First-principles data

* Al3Ga2PAs4 [Imm2], at 1 GPa: PET-OMAD-S (machine-learned potential) V/N 22.0 Å³/atom
* Nb$_4$Ta$_4$SiGe$_3$ [Amm2]: DFT-HSE06 theoretical band-gap energy 0.00 eV
* LiCa$_2$PSe [P4/mmm], (001)-plane biaxial strain: -4.5%, cell clamped out of plane: GW (G0W0 from r2SCAN) theoretical direct gap E$_g$,dir 2.641 eV
* SiH [R-3m]: HSE06+D3 theoretical band-gap energy 2.87 eV
* WAlB [Cmcm]: DFT-HSE06 D(E) averaged from about 0.2 eV below to about 0.2 eV above E$_F$ 0.165 states/eV per atom
* Mg$_2$Ta$_2$O$_7$ [C2/m]: DFT-PBEsol compression modulus 107 GPa
* AuNCO [Cmcm], in the unit cell of AgNCO: evGW0@PBEsol theoretical band-gap energy 1.82 eV
* Sc4HfTiIn6 [I4/mmm]: DFT-HSE06 D(E) averaged from about 0.4 eV below to about 0.4 eV above E$_F$ 0.409 states/eV per atom, DOS spin polarization near E$_F$ 42.33 %, highest spin moment of any atom 1.304 μ_B
* As$_2$Te$_2$Se [Immm]: DFT-HSE06 theoretical band-gap energy 0.00 eV; vs experimental value: As2Te2Se (amorphous): optical gap = 0.83 eV (298 K, photon energy where absorption coefficient is about 8 cm-1, optical transmission)
* 4H-Ge, [11$\bar{2}$0] axis strained uniaxially by -0.8%: DFT-HSE06 V/N 22.8 Å³/atom; vs experimental value: unstrained Ge (Fd-3m): volume = 22.64 Å³/atom (298 K, diffraction)
* Cs$_2$KZrOF$_5$ [I4mm]: DFT-PBEsol heat of formation -3.15 eV/atom
* Ti$_2$Rh$_2$Co$_3$Ni [Fmmm], uniaxial [001] strain of +2.4%, laterally clamped: PET-MAD-S 1.6 (machine-learned potential) (remark: without LO-TO splitting) highest phonon wavenumber at q = 0 (without LO–TO splitting) 279 cm⁻¹
* Cu2Al2SeSTe2 [C2]: vdW-DF2 electron effective mass m* 0.11 m_0
* TiNi$_2$ [Cmcm], [010] axis strained uniaxially by +2%: DFT-PBEsol (remark: without LO-TO splitting) highest phonon wavenumber at q = 0 (without LO–TO splitting) 281 cm⁻¹
* LuAuSi [P6$_3$mc]: rSCAN D(E) averaged from about 0.2 eV below to about 0.2 eV above E$_F$ 0.298 states/eV per atom
* SrPt$_2$Cu$_3$ [P6/mmm]: r2SCAN+SOC V/N 16.9 Å³/atom